{"formula": "WN", "sg": "P6_3mc", "xc": "PBEsol", "density of states within about 0.2 eV of the Fermi level [states/eV per atom]": 0.670, "mean Fermi velocity [10⁵ m/s]": 4.043}
{"formula": "Pt3Te2", "case": "freestanding sheet, +1% equibiaxial in-plane strain", "xc": "PET-OMat-S (machine-learned potential)", "energy relative to the unstrained cell [meV/atom]": 3.051, "mean in-plane stress, positive in tension [N/m]": 1.898}
{"formula": "wurtzite CdSe", "sg": "P63mc", "xc": "HSEsol", "theoretical smallest direct gap [eV]": 1.357, "experiment": "band gap = 1.75 eV (n-type)"}
{"formula": "AlCu3Pd3Fe", "sg": "P-4m2", "xc": "PBEsol", "formation energy [eV/atom]": -0.24}
{"formula": "ordered Si0.5Ge0.5", "sg": "C2/m", "case": "+0.75% isotropic strain within the (100) plane", "xc": "GLLB-SC", "theoretical smallest direct gap [eV]": 0.960}
{"formula": "rock-salt RbBr", "sg": "Fm-3m", "xc": "GW (G₀W₀@PBE)", "theoretical smallest direct gap [eV]": 6.735, "experiment": "optical gap = 6.6 eV (lowest absorption peak)"}
{"formula": "SnPbSSe", "sg": "R3m", "xc": "PBEsol", "bulk modulus [GPa]": 57}
{"formula": "InP", "sg": "P6_3/mmc", "xc": "PBE", "bulk modulus [GPa]": 71, "experiment": "InP (F-43m): bulk modulus = 71 GPa (from measured elastic constants)"}
{"formula": "RbOs2O6", "sg": "Fd-3m", "case": "on the lattice of KOs2O6", "xc": "PBEsol", "mean distance to the nearest neighbour [Å]": 2.032, "mean distance from the Rb site to its 6 nearest neighbours [Å]": 3.122}
{"formula": "ZnSiO3", "sg": "C2/m", "case": "[010] axis strained uniaxially by +3%", "xc": "PBE", "lattice constant a [Å]": 12.14, "lattice constant b [Å]": 2.941, "lattice constant c [Å]": 5.836, "density [g/cm³]": 4.690, "mean distance to the nearest neighbour [Å]": 1.774, "shortest distance from Zn to its first shell of neighbours [Å]": 1.929, "experiment": "unstrained ZnSiO3 (ilmenite, R-3): density = 5.253 g/cm³ (X-ray density, powder X-ray diffraction)"}
{"formula": "ordered InP0.5As0.5", "sg": "P-4m2", "case": "P = 1 GPa", "xc": "PET-OMAD-S (machine-learned potential)", "volume [Å³/atom]": 26.4}
{"formula": "Fe3RuC4", "sg": "R3", "xc": "LDA", "formation energy [eV/atom]": 0.45}
{"formula": "GaIn2N3", "sg": "P3m1", "xc": "PBEsol", "elastic constant C44 [GPa]": 53.37, "Poisson's ratio (Hill average)": 0.313, "Vickers hardness (empirical estimate) [GPa]": 9.470, "longitudinal speed of sound in a polycrystal [km/s]": 5.863, "transverse speed of sound in a polycrystal [km/s]": 3.059, "elastic Debye temperature [K]": 421.8}
{"formula": "CdZnTe2", "sg": "R3m", "xc": "PBEsol", "theoretical band gap [eV]": 0.74}
{"formula": "Ta3Sr2BaO9", "sg": "Cmmm", "xc": "PBE", "volume [Å³/atom]": 13.6}
{"formula": "Sn2Au", "sg": "Fm-3m", "xc": "PBEsol", "volume [Å³/atom]": 25.2, "experiment": "Sn2Au (Pbca): volume = 23.88 Å³/atom (diffraction)"}
{"formula": "HfZrTi2O8", "sg": "Cm", "case": "-3% uniaxial strain along [010]", "xc": "r2SCAN", "theoretical smallest direct gap [eV]": 3.901}
{"formula": "FeMnP2O6", "sg": "Cm", "case": "in the unit cell of MnFeAs2O6", "xc": "PBE", "largest spin moment on one atom [μB]": 3.598}
{"formula": "ZrTiSi4", "sg": "Amm2", "case": "+1.2% biaxial strain in the (001) plane", "xc": "PBEsol", "longest distance from Si to its first shell of neighbours [Å]": 3.072, "strain normal to the (001) plane [%]": -0.879}
{"formula": "B2 RbI", "case": "-2% isotropic strain within the (001) plane", "xc": "r2SCAN", "energy relative to the unstrained cell [meV/atom]": 4.286, "mean in-plane stress, positive in tension [GPa]": -0.726}
{"formula": "ordered AlP0.5As0.5", "sg": "R3m", "case": "in the unit cell of Ga2PAs", "xc": "PBE+SOC", "hole mass (harmonic mean over directions) [m_e]": 0.302}
{"formula": "Be", "sg": "P63/mmc", "xc": "PBEsol", "volume [Å³/atom]": 7.8, "experiment": "volume = 8.11 Å³/atom (diffraction)"}
{"formula": "NiCoSi2", "sg": "Pmn2_1", "case": "+3% isotropic strain within the (100) plane", "xc": "GFN1-xTB (tight binding)", "volume [Å³/atom]": 13.1}
{"formula": "ordered Si0.125Ge0.875", "sg": "Amm2", "xc": "PBE", "formation energy [eV/atom]": 0.02}